DFT results

## Ag3FeNi2O6 (C2/m)
PBE+U results
enthalpy of formation: -0.89 eV/atom

## rhombohedral ordered Ta<sub>0.5</sub>Nb<sub>0.5</sub>C (R-3m), +2.4% biaxial strain in the (0001) plane
GGA-PBE results
DOS near E<sub>F</sub> (about ±0.2 eV): 0.345 states/eV per atom
⟨v<sub>F</sub>⟩: 7.240 10⁵ m/s
energy difference ΔE with respect to the unstrained lattice: 23.32 meV per atom
average in-plane stress (σ<sub>xx</sub> + σ<sub>yy</sub>)/2 (tensile > 0): 13.26 GPa

## YAlBN3 (P3m1)
GW (G₀W₀@PBE) results
calculated VBM–CBM gap: 2.31 eV

## Ba2BiTaO6 (C2/m), -0.5% biaxial strain in the (001) plane
optB88-vdW results
calculated lowest direct band-gap energy E<sub>dir</sub>: 2.531 eV
experimental value: Ba2BiTaO6 (R-3): band gap 3.2 eV (film, 40 nm, optical absorption)

## Te (P3121)
GGA-PBEsol results
remark: without LO-TO splitting
maximum zone-center phonon frequency (no LO-TO splitting): 126 cm^-1
experimental value: highest zone-centre phonon 144 cm⁻¹ (crystalline tellurium (helical chains), Raman spectroscopy)

## Ir2Pt2GeSi3 (Pm), -1% biaxial strain in the (001) plane
r²SCAN results
distance from iridium to the furthest atom in its first coordination sphere: 3.092 Å
out-of-plane strain normal to (001): 0.883 %

## W3MoS4Te4 (P3m1)
rev-vdW-DF2 results
mean atomic volume: 21.4 Å^3/atom

## SmSbTe (P4/nmm)
GGA-PBE results
mean atomic volume: 30.3 Å^3/atom

## cubic yttrium manganese oxide Y<sub>2</sub>Mn<sub>2</sub>O<sub>7</sub> (Fd-3m)
PBE+U results
mean atomic volume: 11.4 Å^3/atom
experimental value: volume 11.03 Å³/atom (diffraction)

## monoclinic ordered Si<sub>0.5</sub>Ge<sub>0.5</sub> (Cm)
GGA-PBEsol results
d<sub>min</sub>(Ge–first shell): 2.398 Å
distance from germanium to the furthest atom in its first coordination sphere: 2.459 Å

## tetragonal lithium scandium cobalt hydride LiScCoH<sub>5</sub> (P4/nmm), +1.5% biaxial strain in the (001) plane
PET-OMat-S (machine-learned potential) results
mean atomic volume: 8.5 Å^3/atom

## orthorhombic Cu<sub>3</sub>PAs (Pmm2)
r2SCAN+D3(BJ) results
DOS near E<sub>F</sub> (about ±0.2 eV): 0.478 states/eV per atom